First-principles data

At the r²SCAN+U level, orthorhombic Cr$_{2}$WO$_{6}$ (#60) shows a volume of 10.2 Å^3/atom. Measurements on Cr2WO6 (P42/mnm) find a volume of 10.28 Å³/atom (diffraction).
According to r²SCAN+U, rhombohedral RbNiVO$_{4}$ (#148) has a volume of 15.6 Å^3/atom.
According to r²SCAN, trigonal CoFeV$_{6}$N$_{8}$ (#156) has a volume of 8.4 Å^3/atom.
At the r²SCAN level, orthorhombic NiCrO$_{4}$ (#63) shows a volume of 11.3 Å^3/atom. When it is measured, the volume is 11.57 Å³/atom (diffraction).
According to r²SCAN+rVV10, cubic ordered ScSb$_{0.25}$As$_{0.75}$ (#221) has a volume of 21.6 Å^3/atom.
According to r²SCAN+rVV10, cubic ordered In$_{0.875}$Al$_{0.125}$As (#198) has a volume of 27.4 Å^3/atom.
At the r²SCAN level, In7Ga8Al16IrO48 (P1) shows a volume of 11.2 Å^3/atom.
At the r²SCAN+rVV10 level, rock-salt ThN (#225) shows a volume of 17.1 Å^3/atom. In experiments on it, the volume is 17.01 Å³/atom (diffraction).
At the r²SCAN level, tetragonal Ti$_{2}$TaCN$_{2}$ (#129) shows a volume of 10.1 Å^3/atom.
According to r²SCAN, tetragonal V$_{2}$Re (#139) has a volume of 13.5 Å^3/atom.
According to HSE06, Ni5Ga2O8 (Immm) has a volume of 9.6 Å^3/atom.
According to r²SCAN, tetragonal Li$_{2}$U$_{3}$V$_{2}$O$_{15}$ (#141) has a volume of 15.2 Å^3/atom.
According to rev-vdW-DF2, orthorhombic TmHO (#62) has a volume of 11.8 Å^3/atom.
According to r²SCAN+rVV10, monoclinic EuAg$_{16}$Hg$_{7}$Ge$_{8}$Te$_{16}$Se$_{16}$ (#3) has a volume of 28.6 Å^3/atom.
At the r²SCAN level, tetragonal YZrGa$_{4}$ (#119) shows a volume of 19.1 Å^3/atom.
At the r²SCAN level, tetragonal Ti$_{4}$MnCu$_{3}$Cd$_{2}$ (#99) shows a volume of 15.2 Å^3/atom.
According to PBEsol, cubic HfRe (#221) has a volume of 17.0 Å^3/atom.
At the r²SCAN level, tetragonal KNaY$_{2}$ZrSb$_{2}$Cl$_{2}$ (#129) shows a volume of 27.7 Å^3/atom.
At the r²SCAN level, hexagonal La$_{2}$RuSi$_{3}$ (#191) shows a volume of 21.7 Å^3/atom.
At the r²SCAN level, LaBiO2Se (P4/mmm) shows a volume of 19.7 Å^3/atom.
At the r²SCAN level, tetragonal KY$_{2}$Au$_{4}$ (#139) shows a volume of 24.5 Å^3/atom.
According to r²SCAN, AlB12C6N10 (Amm2) has a volume of 10.0 Å^3/atom.
At the r²SCAN level, monoclinic Ca$_{3}$HfSnO$_{7}$ (#9) shows a volume of 13.2 Å^3/atom.
At the r²SCAN level, orthorhombic Zn$_{2}$OH(OH) (#36) shows a volume of 10.6 Å^3/atom.